Task: estimate the GGA-PBE result for ZnCaTe2Se8 (I-4) (under 4 GPa pressure).
Answer: calculated E_gap 0.0 eV

Q: What does mBJ give for AlBiLa2O6 (P-6m2)?
A: The calculated E_gap is 3.0 eV.

Task: estimate the SCAN result for ScInGaN3 (P3m1).
Answer: calculated E_gap 2.1 eV

Q: What does HSE06@PBE give for Rb3Cl2Br (P-6m2) (uniaxial strain ε = +2.4% along [0001])?
A: The calculated E_gap is 5.2 eV.

Task: estimate the GGA-PBEsol result for Mg3CTe (Pm-3m) (under biaxial strain of +2.4% in the (001) plane).
Answer: calculated E_gap 0.6 eV

Q: What does GGA-PBE give for Al2NiPt (P2_1) (under biaxial strain of -0.8% in the (010) plane)?
A: The calculated E_gap is 0.0 eV.

Q: What does HSE06 hybrid DFT give for ZrCdAu6Se6 (R3) (under biaxial strain of -0.75% in the (0001) plane)?
A: The calculated E_gap is 1.2 eV.

Task: estimate the PBE0 result for B1 PbTe.
Answer: calculated E_gap 1.5 eV
Experiment gives it a band gap of 0.31 eV (cubic, 298 K).

Q: What does GGA-PBE give for GeO2 (I4_1/amd) (cell parameters taken from TiO2)?
A: The calculated E_gap is 1.5 eV.
When unstrained GeO2 (rutile, P42/mnm) is measured, the band gap is 4.68 eV (10 K, optical absorption).

Q: What does GGA-PBEsol give for CuInW2O8 (C2/c) (+1% biaxial strain in the (001) plane, other dimensions held)?
A: The calculated E_gap is 0.7 eV.

Task: estimate the vdW-DF-cx result for Sc3InO6 (Pm) (under 8 GPa pressure).
Answer: calculated E_gap 2.9 eV

Q: What does WC give for ZnMg3O4 (Pmmm) (uniaxial strain ε = -3% along [100])?
A: The calculated E_gap is 3.1 eV.

Task: estimate the GGA-PBE result for GaAl2Cr6MgAs3 (P-6m2) (under biaxial strain of +0.5% in the (0001) plane).
Answer: calculated E_gap 0.0 eV

Task: estimate the r²SCAN+D4 result for α-Bi2Se3.
Answer: calculated E_gap 0.7 eV
As measured, Bi2Se3 (R-3m) has a band gap of 0.27 eV (tetradymite, 298 K).

Q: What does PW91 give for NbTi7 (Im-3m)?
A: The calculated E_gap is 0.0 eV.

Task: estimate the r2SCAN meta-GGA result for Ga4TeSeS2 (Cm).
Answer: calculated E_gap 0.8 eV

Task: estimate the HSE06@PBE result for Ga2PAs (Cm) (uniaxial strain ε = -1.6% along [001]).
Answer: calculated E_gap 1.6 eV
In the lab, unstrained GaP0.5As0.5 (alloy, F-43m) shows a band gap of 2.05 eV.

Task: estimate the PW91 result for SnFe (P6/mmm) (cell parameters taken from FeGe).
Answer: calculated E_gap 0.0 eV

Q: What does DFT-LDA give for ScBN2 (P3m1) (cell parameters taken from AlBN2)?
A: The calculated E_gap is 1.8 eV.

Task: estimate the HSE06@PBE result for Al3In2Y3N8 (Cm) (under biaxial strain of -2.4% in the (001) plane).
Answer: calculated E_gap 2.4 eV

Q: What does DFT-LDA give for a free-standing 2D crystal of GaIn3Se3S (in-plane εxx = εyy = +0.75%)?
A: The calculated E_gap is 1.2 eV.

Q: What does DFT-LDA give for HgCd3Te4 (Cm) (under biaxial strain of +2% in the (100) plane) (remark: doubtful: the gap is so narrow that the bands may be crossed or inverted)?
A: The calculated E_gap is 0.1 eV.
Measurements on Cd0.75Hg0.25Te (alloy, F-43m) find an optical gap of 1.15 eV (film, electrodeposited as x = 0.72, annealed at 300 C with Hg loss, optical absorption).

Q: What does DFT-LDA give for AlInTi4P2 (P-6m2)?
A: The calculated E_gap is 0.0 eV.

Task: estimate the PBEsol0 result for YInSc2O6 (R32).
Answer: calculated E_gap 4.5 eV